First-principles data

Zr₂Nb₅Zn in P4/mmm / PBEsol / phonon contribution to the resistivity at T = 300 K along the best-conducting axis: 29.04 micro-ohm cm / electrical resistivity anisotropy ratio (max/min): 5.25 / resistivity due to phonon scattering at 77 K, calculated with Ziman's formula: 6.78 micro-ohm cm / temperature coefficient of the phonon-limited resistivity at 300 K: 0.356 % per K / Drude scattering time τ at 300 K: 4.6 fs / DFT-PBEsol intraband plasma frequency: 5.18 eV
3R-Nb₂CS₂ / r²SCAN+rVV10 / atomic volume: 16.0 Å3/atom [expt.: volume 15.76 Å³/atom (diffraction)]
D022 VNi3 in I4/mmm / r2SCAN / atomic volume: 10.8 Å3/atom [expt.: volume 11.14 Å³/atom (diffraction)]
Sr₈H₈I₅Br₃ in P4mm / G0W0 with spin-orbit coupling / calculated band gap Eg: 5.36 eV
wurtz-stannite Li₂CdGeO₄ / PBE / E_f: -1.76 eV per atom
HoZn2 in Imma / PBEsol / αK_T (PBEsol, 300 K): 3.45 MPa/K / bulk modulus × (average linear CTE at 300 K)² from PBEsol: 16.6 J/(m³ K²)
Ta2N in P-31m / r2SCAN / hyperbolic window width ΔE: 0.00 eV / metric chroma (C*): 4 / perceptual lightness L*: 77 / a* value: -1 / colour coordinate b*: 4 / smallest eigenvalue of the plasma frequency tensor: 3.28 eV
Zr₂SiAsTe₂ in P-4m2 / PBEsol / phonon contribution to the resistivity at T = 300 K along the best-conducting axis: 12.98 micro-ohm cm / electrical resistivity anisotropy ratio (max/min): 7.04 / resistivity due to phonon scattering at 77 K, calculated with Ziman's formula: 2.42 micro-ohm cm / temperature coefficient of the phonon-limited resistivity at 300 K: 0.379 % per K / Drude scattering time τ at 300 K: 19.0 fs / DFT-PBEsol intraband plasma frequency: 3.76 eV